Calculated properties

Ge1 Sc2 Te4 (space group R-3m)
functional: DD-RSH-CAM
calculated bandgap energy: 1.12 eV

Pb3 Se1 Sn2 Te4 (space group R3m)
functional: HSE06
calculated bandgap energy: 0.49 eV

GeAs2Te4 (space group R-3m), +1.2% biaxial strain in the (0001) plane
functional: GW (G0W0 from r2SCAN)
remark: doubtful
calculated bandgap energy: 0.35 eV

4H-tin disulfide, +3.6% shear, axes [0001] and [1-100]
functional: HSE06+D3
calculated bandgap energy: 2.35 eV
measured: unstrained SnS2 (4-layer polytype, P63mc): band gap 2.22 eV (optical absorption)

sphalerite-type cadmium selenide, +3% uniaxial deformation along [111], cell otherwise fixed
functional: HSE06
calculated bandgap energy: 1.38 eV
measured: unstrained CdSe (sphalerite, F-43m): band gap 1.7 eV (300 K, direct)

Li3 P1 Te4 (space group I-43m)
functional: HSE06
calculated bandgap energy: 0.00 eV

Ag1 Pd1 Ti2 (space group Fm-3m), cell parameters taken from Sc₂PdAg
functional: HSEsol
calculated bandgap energy: 0.00 eV

BSe (space group R-3m), +1.6% biaxial strain in the (0001) plane
functional: rev-vdW-DF2
calculated bandgap energy: 1.57 eV

La1 Rb2 S4 Sc1 (space group P-3m1), cell parameters taken from Rb₂YScS₄
functional: GGA-PBEsol
calculated bandgap energy: 1.77 eV

ScTaTi2P2 (space group I4mm)
functional: optB88-vdW
calculated bandgap energy: 0.00 eV

ordered ZnS₀.₅Se₀.₅ (space group R3m)
functional: optB88-vdW
calculated bandgap energy: 1.40 eV

Ag1 As1 Ca1 S4 (space group I-4)
functional: r²SCAN
calculated bandgap energy: 1.91 eV

C6 N6 O3 (space group P6₃/m), pressurized to 4 GPa
functional: LDA
calculated bandgap energy: 1.83 eV

ordered Ga₀.₆Al₀.₄As (space group R3m)
functional: DD-r2SCANH
calculated bandgap energy: 1.78 eV
measured: Ga0.6Al0.4As (alloy, F-43m): band gap 1.92 eV (film, 296 K, band-edge photoluminescence peak energy, composition by AES)

Mg2ZnO3 (space group Cc)
functional: HSE06
calculated bandgap energy: 4.14 eV

Be3 S2 Se2 Zn1 (space group R3m)
functional: HSE06
calculated bandgap energy: 2.73 eV